DFT results

Calculations on SmMo2Al4 in I4/mmm, no. 139 with the free ion's multiplets yield a theoretical free-ion effective moment per f ion at 300 K of 1.6 Bohr magnetons.
Calculations on CuVN2 in I-42d, no. 122 with r2SCAN+rVV10 yield a density ρ of 5.49 g/cc, a decomposition energy (negative if stable) of 140 meV atom⁻¹ and a cohesive energy (E_coh) of 5.25 eV per atom.
Calculations on YSnP2 in P4/nmm with r²SCAN yield a cell volume per atom of 22.9 Å3/atom.
Calculations on NaNi2Se4 in C2/m, no. 12 with r2SCAN+rVV10 (remark: the magnetic order is undecided) yield a max. atomic moment of 0.46 Bohr magnetons, a volume magnetization μ0M of 0.08 T, an abs(P(EF)) of 94 % and an energy by which FM order is favored over the best competing order of 3 meV per magnetic atom.
Calculations on CoO(OH) in Fdd2, no. 43 with r2SCAN+rVV10 yield a calculated Eg (direct) of 1.59 eV.
With r²SCAN, we obtain for Mn2Co4GaSn in P4/mmm, no. 123 a density ρ of 8.99 g/cc, a decomposition energy (negative if stable) of 13 meV atom⁻¹, a cohesive energy (E_coh) of 4.10 eV per atom and a DOS at the Fermi level of 0.56 per eV per atom.
Calculations on CrCl2 in C2/m, no. 12 with r2SCAN+U+rVV10 yield a calculated electronic band gap of 1.81 eV.
With r2SCAN+rVV10, we obtain for K2PdI2Br4 in I4/mmm, no. 139 a magnetization M of 0.00 μB/atom.
With GGA-PBE, we obtain for NaCuHf2Se5 in Cmcm, no. 63 a cell volume per atom of 24.4 Å3/atom. When NaCuHf2Se5 (Cmcm) is measured, the volume is 23.10 Å³/atom (diffraction).
Calculations on HoCo2Si2 in I4/mmm with GGA-PBE yield a density ρ of 7.74 g/cc, a decomposition energy (negative if stable) of -83 meV atom⁻¹ and a DOS at the Fermi level of 0.55 per eV per atom.
Calculations on ZrNb3O6 in R-3, no. 148 (spin-restricted) with r²SCAN yield a density ρ of 5.50 g/cc and a cohesive energy (E_coh) of 7.08 eV per atom.
With r2SCAN+rVV10, we obtain for CsAuO in Pnma, no. 62 a magnetization M of 0.00 μB/atom.
With r2SCAN+U, we obtain for CrRuO4 in I4_1md, no. 109 a density ρ of 5.88 g/cc and a DOS at the Fermi level of 0.335 per eV per atom.
Calculations on Sc3TeI7 in P3m1, no. 156 with vdW-DF-cx yield a calculated electronic band gap of 1.45 eV.
Calculations on BaPb(CO3)2 in P-1, no. 2 with r2SCAN+rVV10 yield a ΔHf of -1.99 eV per atom.
With r2SCAN+rVV10, we obtain for ScPS4 in P-1, no. 2 a calculated electronic band gap of 1.99 eV.
Calculations on Ge2H3ICl2 in P1 with rev-vdW-DF2 yield a magnetization M of 0.00 μB/atom.
With r2SCAN+U, we obtain for LiMgVF6 in P42nm a calculated Eg (direct) of 1.86 eV.
Calculations on 2H-WS2 with r²SCAN yield a ΔHf of -0.91 eV per atom. As measured, WS2 (P63/mmc) has a formation enthalpy of -259.41 kJ/mol (298 K).
With r2SCAN+rVV10, we obtain for FrCuCl3 in C2/c a ΔHf of -1.45 eV per atom.
With r²SCAN, we obtain for BaRh4Ge4 in I4/m (no spin) a ΔHf of -0.51 eV per atom.
With r²SCAN, we obtain for HgCdB4O8 in P-4 a K0 of 192 GPa.
Calculations on Ba2AgAuBi2 in P-6m2, no. 187 with r²SCAN yield a magnetization M of 0.00 μB/atom.
Calculations on Be3N2 in P6_3/mmc, no. 194 with r2SCANh yield a calculated Eg (direct) of 6.23 eV, a density ρ of 2.71 g/cc and a decomposition energy (negative if stable) of 32 meV atom⁻¹. Experiment gives Be3N2 (P63/mmc) a density of 2.71 g/cm³ (β, hexagonal, theoretical density). Experiment gives Be3N2 (Ia-3) a band gap of 3.8 eV (film, ellipsometry).
Calculations on CH2NCl5 in P21/m with r2SCAN+D4 yield a density ρ of 1.92 g/cc and a decomposition energy (negative if stable) of 125 meV atom⁻¹.
With r²SCAN, we obtain for EuO(OH) in R-3m a ΔHf of -2.36 eV per atom.
With r²SCAN, we obtain for U5Si2PO in Cmcm a ΔHf of -1.01 eV per atom.
With PBEsol+DMFT at 600 K with no U on the anions, we obtain for rutile MnO2 (double counting: following, kelvin: 600) a magnetic-ion character at the poorer band edge in DMFT, set to 0 if gapless or if a wide band determines the gap of 51 %.
With r²SCAN, we obtain for MnNiSb in F-43m, no. 216 a ΔHf of 0.03 eV per atom.
With r²SCAN, we obtain for K4MgTe3O12 in P1 a ΔHf of -1.59 eV per atom.
With r2SCAN+U, we obtain for Cs3FeF5 in C2/m, no. 12 a cell volume per atom of 22.2 Å3/atom.
Calculations on Tb2S3 in R-3c, no. 167 with HSE (remark: 4f levels left out) yield a calculated Eg (direct) of 3.58 eV.